GaIn2N3 (P-3m1, trigonal) (under uniaxial strain of +0.75% in the [0001] direction) was studied in GW (G0W0@HSE06), where its computed lowest direct band-gap energy E_dir equals 1.645 eV. Mg4GeS5 (I4, tetragonal) was studied in vdW-DF-cx, where its computed lowest direct band-gap energy E_dir equals 1.551 eV. RhKTe2 (R-3m, rhombohedral) was studied in HSE06 hybrid DFT, where its computed lowest direct band-gap energy E_dir equals 1.341 eV. LiLaS2 (R-3m) was studied in TASK, where its computed lowest direct band-gap energy E_dir equals 3.912 eV. Within GGA-PBEsol, CdNa2Br4 (Cmmm, orthorhombic) is found to have a computed lowest direct band-gap energy E_dir of 3.136 eV. GaSe (gallium(II) selenide) (Pnnm, orthorhombic) was studied in HSE06 hybrid DFT, where its computed lowest direct band-gap energy E_dir equals 2.329 eV. Experiment gives GaSe (phase not stated) a smallest direct gap of 2.02 eV (single crystal, 298 K). Within SCAN, NaInSiO4 (I-4) is found to have a computed lowest direct band-gap energy E_dir of 3.648 eV. Within B3LYP, ordered Mg0.5Hg0.5S (C2/m, monoclinic) is found to have a computed lowest direct band-gap energy E_dir of 3.519 eV. alpha-germanium monosulfide (under uniaxial strain of -0.8% in the [001] direction) was studied in HSE06 hybrid DFT, where its computed lowest direct band-gap energy E_dir equals 1.755 eV. Measurements on unstrained GeS (Pnma) find a smallest direct gap of 1.6 eV (single crystal, room-temperature absorption). cubic yttrium oxyfluoride (F-43m, cubic) was studied in OFR2, where its computed lowest direct band-gap energy E_dir equals 5.919 eV. When YOF (R-3m) is measured, the band gap is 7.2 eV (powder). Li2BeSiTe4 (I-4) was studied in GGA-PBEsol, where its computed lowest direct band-gap energy E_dir equals 1.810 eV. Within HSE06 hybrid DFT, PbMg2SiSb4 (I-4, tetragonal) (+1.6% biaxial strain parallel to (001)) is found to have a computed lowest direct band-gap energy E_dir of 0.742 eV, an E(ε) − E(0) of 2.687 meV atom⁻¹ and an average in-plane stress (tensile positive) of 0.808 GPa. Within SCAN, BaNa2P2 (I4/mmm, tetragonal) is found to have a computed lowest direct band-gap energy E_dir of 0.686 eV. Within HISS, Rb2P2SO5 (Imm2, orthorhombic) is found to have a computed lowest direct band-gap energy E_dir of 6.244 eV. Within DSH, ordered AlP0.5As0.5 (Pmc21, orthorhombic) (under uniaxial strain of +1% in the [100] direction) is found to have a computed lowest direct band-gap energy E_dir of 2.493 eV. Within HSE06 hybrid DFT, ZrSrN2 (P4/nmm, tetragonal) is found to have a computed lowest direct band-gap energy E_dir of 2.316 eV.